Compound  Symmetry  Case  lab value  Functional  Remark  Result
matlockite-type BaFI  P4/nmm  -  -  PBE+D3  -  CBM effective mass 0.46 m₀
gadolinium oxide  P-4m2  -  Gd2O3 (Ia-3): volume = 15.70 Å³/atom (diffraction)  PET-OMat-S (machine-learned potential)  -  V/N 16.6 Å3/atom
As1 O7 Sb1 Si1  P63  (11-20) in-plane biaxial strain of +1.6%  -  PBE  -  V/N 14.7 Å3/atom
KSbO3  R-3  -  -  vdW-DF-cx  -  calculated minimum direct band gap 3.017 eV
Al3 Au1  Fm-3m  -  -  r2SCAN  doubtful  electronic density of states near the Fermi level (within about 0.2 eV) 0.314 states/eV per atom
Mo3 Se8 V1  Pmm2  -  -  optB88-vdW  -  electronic density of states near the Fermi level (within about 0.4 eV) 0.303 states/eV per atom
CuAu-type In0.5Ga0.5P  -  -  -  MACE-MPA-0 (machine-learned potential)  -  formation energy from the elements -0.31 eV/atom
CuSnO2  P4mm  -3.6% biaxial strain in the (001) plane  -  PBE+D3(BJ)  -  electronic density of states near the Fermi level (within about 0.2 eV) 0.247 states/eV per atom; mean carrier speed at the Fermi energy 4.986 10⁵ m/s